Q: What does PBE give for MgZnF4 (space group Cmmm, no. 65)?
A: The cell volume per atom is 12 Å3/atom.

Q: What does LDA give for monoclinic Nb6C5?
A: The cell volume per atom is 12 Å3/atom.
When Nb6C5 (C2/m) is measured, the volume is 12.00 Å³/atom (diffraction).

Q: What does PET-OMAD-S (machine-learned potential) give for Hf3ZrN2 (space group Amm2, no. 38) (-1% biaxial strain in the (001) plane)?
A: The cell volume per atom is 15 Å3/atom.

Q: What does SevenNet-l3i5 (machine-learned potential) give for ScPb2TaSe6 (space group Fm-3m)?
A: The cell volume per atom is 27 Å3/atom.

Task: estimate the PET-OMat-S (machine-learned potential) result for Ba2ZrTiO6 (space group P4/mmm, no. 123) (+1% uniaxial strain along [001]).
Answer: cell volume per atom 14 Å3/atom

Q: What does PBEsol give for Ag2InGaTe4 (space group I-4)?
A: The cell volume per atom is 31 Å3/atom.

Task: estimate the LDA result for MoTiNiAl6 (space group P2) (at 7.5 GPa).
Answer: cell volume per atom 14 Å3/atom

Task: estimate the PBEsol result for ZrNiSi2 (space group Pmn21, no. 31).
Answer: cell volume per atom 14 Å3/atom

Q: What does PET-MAD-S 1.6 (machine-learned potential) give for C54 titanium disilicide (at 6 GPa)?
A: The cell volume per atom is 13 Å3/atom.
In the lab, TiSi2 (Fddd) at ambient pressure shows a volume of 14.14 Å³/atom (diffraction).

Task: estimate the LDA result for PdAuSn8 (space group C222, no. 21) (+1.5% uniaxial strain along [010]).
Answer: cell volume per atom 24 Å3/atom

Task: estimate the LDA result for Sc2Ru2AsP (space group P-6).
Answer: cell volume per atom 15 Å3/atom

Task: estimate the PET-OMat-S (machine-learned potential) result for TiNbSi2 (space group Immm, no. 71).
Answer: cell volume per atom 15 Å3/atom

Task: estimate the PBE+U result for Cr3AgO6 (space group C2/m, no. 12).
Answer: cell volume per atom 14 Å3/atom

Q: What does GFN1-xTB (tight binding) give for rutile TiO2 (space group P42/mnm)?
A: The cell volume per atom is 9 Å3/atom.
In the lab, it shows a volume of 10.40 Å³/atom (diffraction).

Task: estimate the MACE-MPA-0 (machine-learned potential) result for Pb6SnSe7 (space group I4/mmm, no. 139) (+2% uniaxial strain along [001]).
Answer: cell volume per atom 30 Å3/atom

Q: What does r2SCAN give for PtNiSi2 (space group Pmc21, no. 26) (at 15 GPa)?
A: The cell volume per atom is 13 Å3/atom.

Task: estimate the PBEsol result for MnTe (space group Fm-3m) (remark: not the ground state).
Answer: cell volume per atom 22 Å3/atom
When MnTe (P63/mmc) is measured, the volume is 26.62 Å³/atom (diffraction).

Task: estimate the r²SCAN+rVV10 result for diamond (carbon).
Answer: cell volume per atom 6 Å3/atom
In experiments on C (Fd-3m), the volume is 5.67 Å³/atom (293 K, diffraction).

Q: What does PBE give for Rb2ClBr (space group P4/mmm, no. 123) (+3% biaxial strain in the (001) plane)?
A: The cell volume per atom is 36 Å3/atom.

Task: estimate the PBEsol result for niobia (space group Pmm2, no. 25).
Answer: cell volume per atom 12 Å3/atom
In the lab, Nb2O5 (C2/c) shows a volume of 11.91 Å³/atom (diffraction).

Task: estimate the MACE-MPA-0 (machine-learned potential) result for CsYTi2O6 (space group P4/mmm, no. 123) (at 7.5 GPa).
Answer: cell volume per atom 12 Å3/atom

Q: What does PBE give for AuGaSeTe (space group P3m1) (at 2 GPa)?
A: The cell volume per atom is 28 Å3/atom.

Q: What does PET-OMat-S (machine-learned potential) give for hexagonal close-packed germanium?
A: The cell volume per atom is 19 Å3/atom.
Experimentally, Ge (Fd-3m) has a volume of 22.64 Å³/atom (298 K, diffraction).

Q: What does r2SCAN give for Ca3Hf3Pb2C2 (space group P-4m2, no. 115)?
A: The cell volume per atom is 21 Å3/atom.

Task: estimate the PET-MAD-S 1.6 (machine-learned potential) result for TaNb3C4 (space group Pmm2, no. 25).
Answer: cell volume per atom 12 Å3/atom

Q: What does PBEsol give for MgCu2-type ZrZn2?
A: The cell volume per atom is 16 Å3/atom.
Experimentally, ZrZn2 (Fd-3m) has a volume of 16.86 Å³/atom (diffraction).

Q: What does PET-MAD-S 1.6 (machine-learned potential) give for cubic cesium lead trifluoride?
A: The cell volume per atom is 23 Å3/atom.
Measurements on it find a volume of 21.77 Å³/atom (diffraction).

Task: estimate the rigid-ion Morse (force field) result for MgZnO2 (space group P3m1, no. 156) (-1.5% biaxial strain in the (0001) plane).
Answer: cell volume per atom 12 Å3/atom

Q: What does GFN1-xTB (tight binding) give for Mo3ReS8 (space group Imm2) (remark: doubtful: it relaxed to a cell whose proportions differ from the given one's by over 8%)?
A: The cell volume per atom is 18 Å3/atom.

Task: estimate the MACE-MPA-0 (machine-learned potential) result for LiLaBi2O7 (space group I-4m2, no. 119).
Answer: cell volume per atom 16 Å3/atom

Q: What does PBEsol give for Al2PAs (space group P3m1, no. 156) (-2% uniaxial strain along [0001])?
A: The cell volume per atom is 21 Å3/atom.

Task: estimate the PBE result for GaB2As3 (space group Imm2, no. 44) (+0.5% biaxial strain in the (001) plane).
Answer: cell volume per atom 17 Å3/atom